DFT results

spinel Zn2SiO4 by r2SCAN meta-GGA -> heat of formation -2.16 eV per atom [lab value: Zn2SiO4 (R-3): formation enthalpy -1636.7 kJ/mol (298 K)]
PtSe [R3m], +3% biaxial strain in the (0001) plane, other dimensions held by r2SCAN+SOC -> electronic DOS in a window of about ±0.2 eV centered on the Fermi energy 0.484 states/eV per atom, strain-induced change in total energy 27.60 meV atom⁻¹, mean in-plane stress σ∥ (positive = tensile) 6.964 GPa
rubidium lanthanum tin bromide RbLaSnBr6 [P312, #149], (11-20) biaxial strain, ε∥ = +2%, ε⊥ = 0 by PET-OMat-S (machine-learned potential) -> strain-induced change in total energy 2.091 meV atom⁻¹, mean in-plane stress σ∥ (positive = tensile) 0.363 GPa
strontium iron silver oxide Sr2FeAgO6 [R-3, #148] by MVS -> magnetic moment 0.40 μB/atom
YSH [P-6m2, #187], ε_biax = -0.8% in the (11-20) plane by PBEsol on HSE06 bands+SOC -> μn (directional avg., T = 300 K) 285.4 cm² V⁻¹ s⁻¹, mean μe in the strained plane at room temperature 261.7 cm² V⁻¹ s⁻¹, cross-plane electron mobility (normal to the strained plane, 300 K) 332.8 cm² V⁻¹ s⁻¹, directionally averaged hole mobility at room temperature 354.6 cm² V⁻¹ s⁻¹, mean mobility of holes parallel to the strained plane at room temperature 302.3 cm² V⁻¹ s⁻¹, hole mobility perpendicular to the strained plane at room temperature 459.3 cm² V⁻¹ s⁻¹
Nd3SiN [Pm-3m, #221] by GGA-PBEsol -> heat of formation -0.95 eV per atom
3R-AlCuO2, ε_biax = +1.5% in the (10-10) plane by HSE06 hybrid DFT -> calculated direct gap Eg,dir 4.007 eV
V2GeO [R3m, #160] by r2SCAN meta-GGA -> crystallographic density Dx 6.979 g/cm3, mean nearest-neighbor separation 2.237 angstrom, a-axis length 2.719 angstrom, unit cell dimension c 21.23 angstrom, mean bond length between the V site and its 3 nearest neighbours 2.099 angstrom
Ti2Ta2CN3 [P3m1, #156] by PBEsol+DMFT -> largest long-lived d-shell local moment in the paramagnetic state 0.239 μB, largest instantaneous d-electron local moment 1.442 μB, mass enhancement factor 1.207
Cd2MgS2Se [I-4m2, #119] by PBE0 -> calculated band-gap energy 3.03 eV
silver lanthanum yttrium selenide Ag2LaYSe4 [P2/m, #10] by GGA-PBEsol -> calculated direct gap Eg,dir 1.593 eV
rubidium iridium sulfide RbIrS2 [R-3m, #166] by r2SCAN meta-GGA -> heat of formation -0.51 eV per atom
sodium barium arsenide NaBaAs [P-6m2, #187] by GGA-PBEsol -> Hill shear modulus 12.05 GPa, isotropic Young's modulus in the Voigt–Reuss–Hill (VRH) scheme 31.96 GPa, elastic stiffness constant C11 60.43 GPa, elastic stiffness constant C12 36.37 GPa, elastic stiffness constant C13 7.38 GPa, elastic stiffness constant C33 58.00 GPa
Ga2Se3S2 [Cm, #8] by r2SCAN+D3(BJ) -> crystallographic density Dx 4.447 g/cm3, mean nearest-neighbor separation 2.381 angstrom, a-axis length 12.35 angstrom, b lattice parameter 3.670 angstrom, unit cell dimension c 8.957 angstrom, cell angle beta (conventional cell) 125.9 °
ZrTa2CN2 [P3m1, #156] by HSE06 hybrid DFT -> elastic stiffness constant C33 487.6 GPa, elastic stiffness constant C44 223.2 GPa, ν (Hill average) 0.272, longitudinal wave velocity of the polycrystalline aggregate 6.706 km s⁻¹, transverse elastic wave velocity in the polycrystal 3.754 km s⁻¹, ΘD (elastic) 556.8 K
strontium titanium oxide SrTiO3 [R-3, #148] by GGA-PBEsol -> mean atomic volume 13.0 Å³ per atom [lab value: SrTiO3 (Pm-3m): volume 11.91 Å³/atom (diffraction)]